Simulation summary

According to PBEsol, Rb₂SbBr₆ (Fm3̄m) (-3% biaxial strain in the (001) plane) has a crystallographic density Dx of 4.408 g/cm³, an average nearest-neighbor distance ⟨dNN⟩ of 2.885 Å, a shortest bond length from Sb to its first coordination sphere of 2.660 Å, a first-shell Sb bond distance (max.) of 2.693 Å and a strain perpendicular to the (001) plane of 3.365 %. According to PBE, Nb₂AlC MAX phase (P6₃/mmc) (at 6 GPa) (remark: without LO-TO splitting) has an ω_max(Γ) of 652 1/cm. According to PBEsol, wurtzite GaP (P6₃mc) (+1.5% biaxial strain in the (0001) plane, other dimensions held) has a computed bandgap energy of 0.99 eV. In the lab, GaP (wurtzite, P63mc) shows a band gap of 2.13 eV (nanostructure, 4 K). At the PBEsol level, SrCaHf₂O₆ (P4/mmm) shows a volume of 13.7 Å³/atom. At the PBE level, VSiC₂ (P6₃mc) shows a density of states N(E) averaged over approximately EF ± 0.2 eV of 0.503 states/eV per atom. At the PBE level, a two-dimensional structure of ZnCl₂ (remark: without LO-TO splitting) shows an ω_max(Γ) of 268 1/cm. At the PBEsol level, OsSi (Pm3̄m) (+4.5% shear strain between [110] and [001]) shows a computed bandgap energy of 0.00 eV. Experimentally, unstrained OsSi (cubic, P213) has a band gap of 0.34 eV. According to PBEsol, Mg₂Al₅ (I4/mmm) (-1.2% uniaxial strain along [110]) has an average strain perpendicular to the loading direction of 0.380 %.